## Tc2WC3 (P-62m, no. 189)
r²SCAN results
magnetic moment: 0.00 μB/atom

## Eu2TeCl2 (P-3m1, no. 164)
r2SCAN+rVV10 results
volume: 30.3 Å³/atom

## MoCoLiCl6 (Pnn2, no. 34)
r2SCAN+rVV10 results
largest atomic moment: 2.46 μB
magnetisation: 0.00 T
lead of parallel spins over the best other order: -89 meV per magnetic atom

## CdAs (P42/mnm, no. 136)
r2SCAN+rVV10 results
magnetic moment: 0.00 μB/atom

## ZrGeTe (P4/nmm, no. 129)
PBE results
density: 7.33 g/cm³
energy above competing phases: -41 meV/atom
cohesive energy: 4.91 eV/atom
states at Fermi level: 0.22 per eV per atom
expt.: density = 7.51 g/cm³ (tetragonal, directly measured, not X-ray)

## Au2PbBaSe4 (I222, no. 23)
r2SCAN+rVV10 results
density: 7.49 g/cm³
energy above competing phases: 104 meV/atom
cohesive energy: 3.68 eV/atom

## HgAs2O6(10-12) surface (P-31m, no. 162), against: water
r²SCAN results
semilocal ionisation energy: 7.72 eV
semilocal electron affinity: 6.11 eV

## Au2Sr3As2 (Immm, no. 71), ISPIN = 1
PBE results
formation energy: -0.92 eV/atom

## YPbRbF6 (P-6, no. 174)
r²SCAN results
formation energy: -3.51 eV/atom

## LaMnZn (P4/nmm)
r²SCAN results
remark: the magnetic order is undecided
magnetic moment: 1.32 μB/atom

## NaMnO2 (I41/a)
r²SCAN results
volume: 10.5 Å³/atom
expt.: NaMnO2 (C2/m): volume = 10.70 Å³/atom (diffraction)

## Bi4Cd2Ra2Na (Cmce, no. 64)
r2SCAN+rVV10 results
volume: 33.6 Å³/atom

## Cs3AsO4 (I-43m)
r²SCAN results
volume: 24.6 Å³/atom
expt.: Cs3AsO4 (Pnma): volume = 23.30 Å³/atom (diffraction)

## ZnSi2S5 (C222, no. 21)
r²SCAN results
formation energy: -0.79 eV/atom

## SrBCBr (Cmce, no. 64)
r²SCAN results
formation energy: -1.13 eV/atom

## NaPt3B2 (P6/mmm)
r²SCAN results
shear modulus: 33 GPa
Young's modulus: 93 GPa

## Mo3W3Rb2Te6 (P-6, no. 174)
HSE06 results
calculated least direct gap: 0.65 eV

## Hf2Be4O (P-6m2)
r²SCAN results
magnetic moment: 0.00 μB/atom

## Sn2Tl2S5 (C2/c, no. 15)
r2SCAN+rVV10 results
formation energy: -0.51 eV/atom

## Pd2Se3S (P-3m1, no. 164)
r2SCAN+rVV10 results
magnetic moment: 0.00 μB/atom

## SnPdMg2Pr (I4/mmm, no. 139)
PBEsol results
remark: 4f moments left out
magnetic moment: 0.00 μB/atom

## Sn12Nb (Cmmm, no. 65)
r²SCAN results
remark: the magnetic order is undecided
magnetic moment: 0.00 μB/atom

## Li2SiO3 (Cmc21)
an optimally tuned hybrid (PBE-based) results
calculated excess of the least direct gap over the band gap, by the optimally tuned hybrid: 0.34 eV
tuned share of exact exchange at short range: 38.2 %
spread of the Wannier function that it's tuned on: 1.09 Å²

## Rh2CaAs2 (P3221, no. 154)
PBEsol results
formation energy: -0.75 eV/atom

## KMg(CO3)(HCO3) (P1, no. 1)
r²SCAN results
volume: 12.2 Å³/atom

## ScNaTeSe (P3m1, no. 156)
r2SCAN+rVV10 results
volume: 25.6 Å³/atom

## HfLa2O2N2 (I4/mmm, no. 139)
PBE results
formation energy: -2.33 eV/atom

## Sn3Ca5Sr (Imm2, no. 44)
HSE06 results
calculated band gap: 1.02 eV

## CuLiS (F-43m, no. 216)
HSE06 results
calculated least direct gap: 2.31 eV

## MgLuLiTe3 (R3m, no. 160)
r2SCAN+rVV10 results
formation energy: -1.28 eV/atom

## NiMgK2F6 (P4/mmm, no. 123)
r2SCAN+U fit to orders, Monte Carlo results
Néel temperature by the fit to orders: 77 K

## TaHf2LaO8 (P2, no. 3)
r²SCAN results
magnetic moment: 0.00 μB/atom